Simulation summary

mBEEF run on Ba2GaNbO6 (Fm-3m) (remark: doubtful) finished: direction-averaged hole mass mh (harmonic mean) = 1.391 mₑ
PET-MAD-S 1.6 (machine-learned potential) run on Ti2InB2 (Cmmm, No. 65) finished: V/N = 13 Å³/atom
WC run on Rh2Ni3 (I4/mmm, No. 139) finished: calculated VBM–CBM gap = 0.0 eV
DFT-HSE06 run on HfZr2Cu (P4/mmm, No. 123), +0.8% biaxial strain in the (001) plane finished: calculated VBM–CBM gap = 0.0 eV
LAK run on In3Ga2Sb3Te3 (Pmm2, No. 25) (remark: doubtful: it includes the strain energy of another functional's geometry) finished: mixing enthalpy with respect to Pmm2 Ga5Sb3Te3 and Pmm2 In5Sb3Te3 = 4.302 meV atom⁻¹
DFT-PBEsol run on PdSi (P4/nmm, No. 129) finished: lattice constant a = 3.341 Å, c lattice constant = 5.002 Å, calculated density = 8.001 g cm⁻³, mean distance to the closest neighbouring atom = 2.461 Å [lab value: PdSi (MnP type, Pnma): density = 7.62 g/cm³ (X-ray density)]
r²SCAN+rVV10 run on Co2B (I4/mcm) finished: density of states within about 0.4 eV of the Fermi energy = 0.648 states/eV per atom, spin polarisation of the electronic states near the Fermi level = -59.94 %, maximum site-projected spin moment = 1.431 μ_B [lab value: ordered moment = 0.81 μB (single crystal, for Co, magnetometry)]
DFT-HSE06 run on Hf4PtCu (P4/mmm, No. 123) (remark: without LO-TO splitting) finished: highest Γ-point phonon frequency = 178 cm^-1
DFT-HSE06 run on Cd3Zn3SeTe5 (P3m1, No. 156) finished: formation energy = -0.6 eV per atom
PET-OMAD-S (machine-learned potential) run on MgY3N (Pm-3m, No. 221), -3% biaxial strain in the (001) plane finished: V/N = 21 Å³/atom
MACE-MPA-0 (machine-learned potential) run on AuGeAs2 (C2/m, No. 12) finished: compression modulus = 56 GPa
DFT-HSE06 run on ordered Ga0.2Al0.8As0.6Sb0.4 (R3m, No. 160) finished: calculated Eg (direct) = 1.197 eV, direction-averaged hole mass mh (harmonic mean) = 0.200 mₑ
DFT-r2SCAN run on ordered Sn0.25Si0.25Ge0.5 (Pmc21, No. 26) (remark: doubtful: the gap is so narrow that the bands may be crossed or inverted) finished: calculated Eg (direct) = 0.091 eV
DFT-r2SCAN run on PbSi5 (C2/m, No. 12), +2.4% biaxial strain in the (001) plane, other dimensions held finished: ΔE vs. the undeformed cell = 15.18 meV atom⁻¹, direction-averaged in-plane stress σip (positive for tension) = 4.197 GPa
PET-OMat-S (machine-learned potential) run on TiGaSi (Cmcm, No. 63), at 6 GPa (remark: without LO-TO splitting) finished: highest Γ-point phonon frequency = 416 cm^-1
DFT-r2SCAN run on ZnIn3SbTe4 (P1) finished: me* = 0.11 mₑ